Computed values

Within r2SCAN+rVV10, TcIn26P26Se [F-43m] is found to have a maximum on-site magnetic moment of 0.32 μ_B, a magnetization of 0.01 T, an absolute spin polarisation at the Fermi level of 5 % and an energy by which FM order is favored over the best competing order of 21 meV per magnetic atom.
Within r²SCAN, Heusler MnFe₂Si is found to have a maximum on-site magnetic moment of 2.75 μ_B, a magnetization of 0.00 T, an absolute spin polarisation at the Fermi level of 0.00 % and an energy by which FM order is favored over the best competing order of -49 meV per magnetic atom. When MnFe2Si (Fm-3m) is measured, the saturation moment per atom is 0.4625 μB (2 K, spontaneous magnetization).
Within PBE0, LiBa7Ca8(O2)16 [P1] (remark: the magnetic order is undecided) is found to have a maximum on-site magnetic moment of 0.31 μ_B and a magnetization of 0.02 T.
RuPb₁₄KO₁₆ [P4mm, tetragonal] was studied in r2SCAN+rVV10 (remark: the magnetic order is undecided), where its maximum on-site magnetic moment equals 1.65 μ_B and its magnetization equals 0.06 T.